DFT results

Compound & Space group & Case & measured & Functional & Formation energy from the elements [eV per atom] \\
\hline
AgSbSe & Pnma & - & - & r²SCAN & -0.13 \\
Pt3Ag2 & R-3m & - & - & BEEF-vdW & -0.02 \\
orthorhombic PbSc3S & Cmcm & - & - & r²SCAN & -1.15 \\
arsenopyrite-type RuSbTe & P21/c & - & - & r²SCAN & -0.38 \\
monoclinic NbZrTe4 & C2/m & - & - & vdW-DF3-opt2 & -0.64 \\
monoclinic ZnCu4Ge2S7 & Cc & - & - & r²SCAN & -0.49 \\
ErCu3Se3 & R-3 & no spin & - & r²SCAN & -0.87 \\
Mn4Al3B2 & Cmmm & - & - & r²SCAN & -0.33 \\
Tc3NiP4 & Pm & - & - & LDA & -0.69 \\
tetragonal Cu16PtNi47 & I4/mmm & - & - & r²SCAN & 0.05 \\
orthorhombic Pd5Mg2Te & Pbam & - & - & r²SCAN & -0.56 \\
monoclinic HgCu2SiSeS3 & Cm & - & - & HSE & -0.50 \\
cubic perovskite MgKF3 & - & - & - & r²SCAN & -3.58 \\
triclinic RaMoP2O8 & P-1 & - & - & r2SCAN+U & -2.68 \\
LiSmO2 & P21/c & - & - & r²SCAN & -3.08 \\
Dy3U2Ru4 & I4/mmm & - & - & r²SCAN & -0.41 \\
KTl3Se2 & C2/m & - & - & r2SCANh & -0.67 \\
zinc-blende AlAs & F-43m & - & formation enthalpy -120 kJ/mol (298 K, thermochemical tables) & r²SCAN & -0.63 \\
Ta2MoN2 & P4/nmm & - & - & r²SCAN & -0.95 \\
SrGa2 & P6/mmm & - & - & r²SCAN & -0.60 \\
orthorhombic Sn2CuPr & Cmcm & - & - & r²SCAN & -0.54 \\
monoclinic ErSb24As7S48 & Cm & - & - & r2SCAN+rVV10 & -0.34 \\
tetragonal Ti2HfO6 & P4_2/mnm & - & - & r²SCAN & -3.44 \\
rock-salt YS & - & no spin & - & r²SCAN & -2.26 \\